DFT results

Formula & Symmetry & Case & Method & Remark & Result & measured \\
\hline
tetragonal GeSi₅N₈ & I-4, tetragonal & neutral Si-site vacancy (site 1 of 2), supercell size: 28 atoms, reference: pure elements & LAK & doubtful: it includes the strain energy of another functional's geometry & formation energy 10.13 eV & - \\
ferroelectric LiTaO3 & R3c & neutral Ta-on-Li antisite, 40-atom cell & PBEsol & - & mean outward shift of the defect site's first shell of neighbours 0.006 Å; largest shift of a host atom 0.176 Å & - \\
cubic InN & F-43m, cubic & (1 1 0)-oriented surface, 14.3 Å thick film & HSE06 & - & electron affinity 4.93 eV & InN (P63mc): electron affinity = 5.8 eV \\
TiRuO4 & Cmmm & - & WC & - & calculated band gap 0.00 eV & - \\
O3-type NaCrO₂ & - & neutral Na-site vacancy, supercell size: 28 atoms, reference: pure elements & PBEsol & not the ground state & formation energy 1.43 eV & - \\
trigonal MoReS₃Te & P3m1, trigonal & Se replacing Te, 1 out of 4 & PBE+D3(BJ) & - & lattice constant a 3.163 Å; lattice constant c 12.68 Å; mean distance from the doped site to its 3 nearest neighbours 2.560 Å; change in volume per atom -0.456 % & - \\
Ba5P4 & Pnma & (100) surface, 8.3 Å film & PBEsol & - & mean distance to the nearest neighbour 2.917 Å; distance between the film's outermost nuclei 6.492 Å; shortest distance between two atoms 2.254 Å & - \\
Au5Sn & R32 & - & r2SCAN & - & density of states within about 0.4 eV of the Fermi level 0.274 states/eV per atom & - \\
monoclinic AlCl₃ & C2/m, monoclinic & free-standing 2D crystal, 2 layers thick & HSE06@PBE & - & calculated smallest direct gap 6.870 eV & - \\
tetragonal TlAlF₄ & I4/mcm, tetragonal & - & HSE06@PBE & - & calculated widest gap near the Fermi level 5.343 eV; calculated gap between filled and empty levels 5.343 eV & - \\
cubic Co₃Au & Pm-3m, cubic & (1 1 1)-oriented surface, 8.4 Å thick film & PBE & doubtful: it includes the strain energy of another functional's geometry & surface energy 1.44 J/m2 & - \\
YSc2N3 & Immm & (010) surface, 9.3 Å film & PBEsol & - & mean distance to the nearest neighbour 2.214 Å; distance between the film's outermost nuclei 7.033 Å; shortest distance between two atoms 2.175 Å & - \\
trigonal CdBeSeTe & P3m1, trigonal & I replacing Se, 1 out of 9 & PBE & doubtful & substitution energy 1.81 eV & - \\
orthorhombic BaAg₂SnS₄ & I222, orthorhombic & - & SevenNet-0 (machine-learned potential) & - & volume 26.1 Å³/atom & volume = 24.78 Å³/atom (diffraction) \\
Mo2STe3 & P3m1 & - & PBEsol & - & calculated gap between filled and empty levels 0.150 eV & - \\
wolframite-type MgWO₄ & P2/c, monoclinic & - & PBEsol & - & shortest distance between two atoms 1.804 Å & - \\
L12 MnZn₃ & Pm-3m, cubic & - & optB86b-vdW & not the ground state & magnetic moment 0.63 μB/atom & - \\
tetragonal AgCoAl & I4mm, tetragonal & - & r2SCAN & - & formation energy 0.02 eV/atom & - \\
trigonal InGaP₂ & P3m1, trigonal & - & PBEsol & doubtful: it includes the strain energy of another functional's geometry & formation energy -0.25 eV/atom & - \\
tetragonal CoNiCu₂ & P4mm, tetragonal & at a (001) biaxial strain of -3.6% & LDA & - & density of states within about 0.4 eV of the Fermi level 0.831 states/eV per atom; spin polarisation near the Fermi level -44.21 %; largest spin moment on one atom 1.480 μB & - \\
tetragonal Cu₂GaAlS₄ & I-4, tetragonal & - & PBE & - & lattice constant a 5.357 Å; lattice constant c 10.59 Å & - \\
rhombohedral GeSb₂Se₄ & R3m, rhombohedral & free-standing 2D crystal, number of layers: 1 & HSE06 & - & calculated band gap 0.29 eV & - \\
hexagonal MoRu₃ & P6₃/mmc, hexagonal & (0001)-oriented surface, 12.9 Å thick film & PBE & - & work function 4.64 eV & - \\
rhombohedral Ga₂NP & R3m, rhombohedral & O replacing N, 1 out of 7 & PBEsol & - & density of states within about 0.4 eV of the Fermi level 0.106 states/eV per atom & - \\